KNa2TlBr2Cl2 (P2/m)
functional: DFT-HSE06
highest Gamma-point phonon wavenumber of the calculated cell: 176.5 1/cm
mixing enthalpy with respect to P2/m KNa2TlCl4 and P2/m KNa2TlBr4: 10.41 meV per atom

BiPS2I2 (Pm)
functional: r²SCAN+D3(BJ)
ΔE_f: -0.38 eV per atom

LiBrF4 (I-4)
functional: DFT-HSE06
calculated min. direct gap: 5.345 eV

Cu3Au-type Mn3Pt, +1.2% uniaxial strain along [110]
functional: DFT-PBEsol
remark: doubtful
average volume per atom: 12.2 Å³/atom
experiment: unstrained Mn3Pt (Pm-3m): volume 14.08 Å³/atom (diffraction)

LaTi2Ni (P4/mmm)
functional: PET-OMat-S (machine-learned potential)
minimum optical phonon frequency ω_min at the Γ point (imaginary modes negative): 90.05 1/cm

Au3SF2 (Immm), +1.6% uniaxial strain along [100]
functional: vdW-DF2
average DOS within approximately ±0.2 eV of the Fermi level: 0.293 states/eV per atom
energy difference ΔE with respect to the unstrained lattice: 0.625 meV per atom
applied uniaxial stress (σ > 0 for tension): 0.611 GPa

MgCdZn2O4 (R3m)
functional: DFT-r2SCAN
minimum optical phonon frequency ω_min at the Γ point (imaginary modes negative): 41.30 1/cm
mean κ_lat (T = 300 K): 14.80 W/m·K
lattice contribution to the thermal conductivity normal to the c axis at 300 K: 19.08 W/m·K
average lattice thermal conductivity of the isotopically pure crystal at 300 K: 15.80 W/m·K

Ni4Mn3Cu (Fmm2)
functional: DFT-PBEsol
remark: doubtful
average DOS within approximately ±0.4 eV of the Fermi level: 1.093 states/eV per atom
spin polarisation of the electronic states near the Fermi level: 2.56 %
arithmetic mean of the Voigt and Reuss shear moduli: 81.57 GPa
Young's modulus E in the Hill approximation: 209.7 GPa
highest Gamma-point phonon wavenumber of the calculated cell: 311.8 1/cm
largest local spin magnetic moment μ_spin: 2.773 μB

AgMnInTe3 (P1), -3% biaxial strain in the (100) plane
functional: DFT-HSE06
calculated band-gap energy: 1.30 eV

TiSi3C4 (Pmm2), +0.5% biaxial strain in the (001) plane
functional: DFT-PBEsol
average volume per atom: 11.0 Å³/atom

MgGa2 (Fd-3m)
functional: MS-B86bl
average DOS within approximately ±0.2 eV of the Fermi level: 0.390 states/eV per atom

Mo2P3 (P-6m2)
functional: DFT-r2SCAN
average DOS within approximately ±0.2 eV of the Fermi level: 0.196 states/eV per atom

Ra4AsP3H4 (R3m)
functional: PET-MAD-S 1.6 (machine-learned potential)
ΔE_f: -0.71 eV per atom

VCo3Ga2 (P4/mmm)
functional: DFT-HSE06
minimum optical phonon frequency ω_min at the Γ point (imaginary modes negative): 104.8 1/cm

Co3Ni (Pm-3m), at 1.5 GPa
functional: HISS
average volume per atom: 11.3 Å³/atom

Pt (platinum)
functional: DFT-r2SCAN
a: 3.940 Å
ρ_calc: 21.18 g cm⁻³
nearest-neighbor distance averaged over all atoms: 2.786 Å
shortest Pt nearest-neighbor distance: 2.786 Å
experiment: a = 3.91 Å (fcc, X-ray diffraction), density 21.4 g/cm³ (cubic)

W2MoAl (P42/mmc)
functional: SCAN
average DOS within approximately ±0.2 eV of the Fermi level: 0.421 states/eV per atom

HgSc2Se4 (P-42m), on the lattice of HgGa2Se4
functional: DFT-HSE06
nearest-neighbor distance averaged over all atoms: 2.547 Å
mean bond length between the Sc site and its 4 nearest neighbours: 2.535 Å

RuNi3 (I4/mmm)
functional: PET-OMat-S (machine-learned potential)
arithmetic mean of the Voigt and Reuss shear moduli: 94.42 GPa
Young's modulus E in the Hill approximation: 244.2 GPa
c11: 265.8 GPa
c12: 167.5 GPa
c13: 155.0 GPa
c33: 287.2 GPa

LiInSSe (I212121), -1.5% uniaxial strain along [100]
functional: DFT-PBEsol
total (electronic + ionic) dielectric constant: 8.7

HfPdAgGa (F-43m)
functional: DFT-PBEsol
remark: without LO-TO splitting
highest phonon wavenumber at q = 0 (without LO–TO splitting): 148 1/cm

TiPtAg (P4/nmm)
functional: r²SCAN+SOC
ΔE_f: -0.55 eV per atom

MgNiAgIn (F-43m)
functional: MACE-MPA-0 (machine-learned potential)
remark: without LO-TO splitting
highest phonon wavenumber at q = 0 (without LO–TO splitting): 219 1/cm

BaYbB2O6 (R-3)
functional: PBEsol+SOC
remark: 4f levels left out
calculated band-gap energy: 0.00 eV